First-principles data

compound & symmetry & case & method & remark & calculated band gap E_g [eV] & measured \\
\hline
As1 Br1 Se1 & P2_1/m & - & HSE06+D3(BJ) & - & 1.53 & - \\
gamma-GaSe & R3m & - & SOGGA11-X & - & 3.40 & band gap 2.1 eV (Photoluminescence) \\
Mg1 Pb1 S4 Sn1 Zn1 & P2/m & +2.4% strain applied along the [010] axis & PBEsol+U & - & 0.00 & - \\
V5RhSi2 & P-4m2 & on the lattice of V5RhGa2 & PBEsol & - & 0.00 & - \\
Hg2 Pb5 S4 Se3 & R3m & - & HSE06 & - & 1.13 & - \\
wurtzite BeO & - & +2% (10-10) biaxial strain, out-of-plane dimension fixed & MS-B86bl & - & 7.47 & unstrained BeO (P63mc): band gap 10.6 eV \\
Al3 As2 P1 & P6_3mc & lattice fixed to that of Ga3PAs2 & LAK & - & 2.31 & - \\
BaAgGe3 & Fmm2 & - & PBEsol & - & 0.00 & - \\
CuAu2Zn3 intermetallic & P4/mmm & - & r²SCAN+rVV10 & - & 0.00 & - \\
Ti2GaP & R-3m & - & HSE06 & - & 0.00 & - \\
Ba1 O1 Se1 Zn1 & Cmcm & lattice fixed to that of BaZnOS & HSE06 & - & 2.95 & - \\
FeSi4 (iron silicide) & Fmmm & - & HSE06 & - & 0.00 & - \\
Ge1 Si2 & P-3m1 & - & B3PW91 & - & 1.59 & - \\
ScInAlN3 & P-3m1 & - & DD-r²SCANH & - & 2.30 & - \\
Hg1 Pb3 Se3 Te1 & R3m & at p = 6 GPa & HSE06 & doubtful & 0.36 & - \\
MgZrIrAl intermetallic & F-43m & - & BLYP & - & 0.78 & - \\
HfOsIrAl intermetallic & F-43m & lattice fixed to that of TiOsIrAl & rSCAN & - & 0.61 & - \\
InGa5Sb6 (indium gallium antimonide) & P3m1 & - & HSE06 & - & 0.40 & - \\
Ba2NH & P-3m1 & - & HISS+SOC & - & 2.74 & - \\
ordered Zn0.75Hg0.25S & P-43m & - & HSE06 & - & 2.25 & - \\
Ba2SrS3 (barium strontium sulfide) & P-3m1 & - & PBEsol & - & 2.05 & - \\
Cu3TaS2Te2 & Cmm2 & at 2 GPa & r2SCAN & - & 1.34 & - \\
Be1 Mg4 S3 Te2 & R3m & - & r²SCAN+D3(BJ) & - & 1.71 & - \\
ordered MgSe0.4Te0.6 & I-4m2 & +1.6% axial strain along [001] at fixed cross-section & PBEsol & - & 2.03 & - \\